Simulation summary

We ran r2SCAN+rVV10 on BiAlSb2 (No. 115) and found that its formation energy per atom is 0.1 eV atom⁻¹.
When WS3 (No. 130) is calculated with PBEsol, the Hill-averaged shear modulus G_H is 20.80 GPa, the Young's modulus (Voigt–Reuss–Hill average) is 50.78 GPa, the elastic tensor component C11 is 149.5 GPa, the elastic tensor component C12 is 32.12 GPa and the elastic tensor component C13 is 12.45 GPa.
When Ba2SrHf3O9 (No. 123) is calculated with r2SCAN (remark: doubtful: it includes the strain energy of another functional's geometry), the formation energy per atom is -3.6 eV atom⁻¹.
We ran GW (G₀W₀@PBE) on rutile SnO2 (+3% biaxial strain in the (001) plane) and found that its calculated band gap is 2.4 eV. Measurements on unstrained SnO2 (P42/mnm) find a band gap of 3.5 eV (approximate).
When rock-salt NaCl (No. 225) (at 3 GPa) is calculated with PBE, the average volume per atom is 21 Å3/atom. Measurements on NaCl (Fm-3m) at ambient pressure find a volume of 22.19 Å³/atom (diffraction).
When Ru3Ir2Co (No. 164) (+1.5% uniaxial strain along [0001], other dimensions held) is calculated with PET-OMat-S (machine-learned potential), the strain energy is 5.166 meV/atom and the σ (uniaxial, tension positive) is 7.898 GPa.
When a two-dimensional structure of TlGaSeTe is calculated with PBEsol (remark: doubtful), the VBM depth below vacuum is 5.2 eV.
We ran PET-OMAD-S+D3(BJ) (machine-learned potential) on MgCd5Se6 (No. 156) and found that its average volume per atom is 27 Å3/atom.
When FeS (No. 186) is calculated with PW91 (remark: doubtful), the mean density of states in a window of roughly ±0.2 eV centred on E_F is 1.039 states/eV per atom and the mean Fermi speed is 2.713 10⁵ m/s.
We ran revPBE on IrNi3Ge2Si2 (No. 6) and found that its formation energy per atom is -0.4 eV atom⁻¹.
We ran PET-OMat-S (machine-learned potential) on InGa2N3 (No. 21) and found that its average volume per atom is 13 Å3/atom.
When a two-dimensional structure of CoCl2 (+0.5% uniaxial strain in its plane, at right angles to a shortest lattice vector) is calculated with PBE (remark: without LO-TO splitting), the top zone-centre optical mode is 243 cm^-1.
We ran rigid-ion Morse (force field) on akimotoite (MgSiO3) (-1% uniaxial strain along [0001]) and found that its strain energy is 0.956 meV/atom and its σ (uniaxial, tension positive) is -3.315 GPa.
When alpha-NaS (No. 189) (+2% biaxial strain in the (0001) plane) is calculated with PBE, the average electron effective mass is 0.38 m0.
We ran HSE06@PBE on RbSb2 (No. 12) and found that its calculated min. direct gap is 1.200 eV.
When Sc2BN3 (No. 139) is calculated with PBE, the density is 3.646 g cm⁻³, the nearest-neighbor distance averaged over all atoms is 1.662 Å, the a-axis lattice constant is 3.375 Å, the c lattice constant is 11.41 Å and the ⟨d⟩ from the B site to its 6 NNs is 2.088 Å.
When SrCd2As2 (No. 164) (+2.4% biaxial strain in the (0001) plane) is calculated with PBE+D3, the strain energy is 9.337 meV/atom and the mean in-plane stress (negative in compression) is 2.307 GPa.
We ran PBEsol on BeCdNF (P3m1) (at 5 GPa) (remark: doubtful) and found that its a-axis lattice constant is 3.373 Å and its ⟨d⟩ from the F site to its 3 NNs is 2.056 Å.
We ran HSE06@PBE on a two-dimensional structure of CdCaCl4 and found that its calculated band gap is 5.4 eV.
We ran r2SCAN on Ba2AlTaO6 (No. 225) (remark: without LO-TO splitting) and found that its top zone-centre optical mode is 782 cm^-1.
We ran r2SCAN on Ba4CaSn5O15 (P4/mmm) and found that its density is 6.793 g cm⁻³, its nearest-neighbor distance averaged over all atoms is 2.218 Å, its a-axis lattice constant is 4.113 Å, its c lattice constant is 20.56 Å and its ⟨d⟩ from the Ca site to its 12 NNs is 2.853 Å.
We ran revTPSS on W3Mo2 (No. 69) (-1% biaxial strain in the (001) plane) and found that its mean density of states in a window of roughly ±0.2 eV centred on E_F is 0.497 states/eV per atom.
We ran rev-vdW-DF2 on HfTe2 (P-3m1) and found that its formation energy per atom is -0.8 eV atom⁻¹.
When CsSnClI2 (No. 123) is calculated with MACE-MPA-0 (machine-learned potential), the formation energy per atom is -1.3 eV atom⁻¹.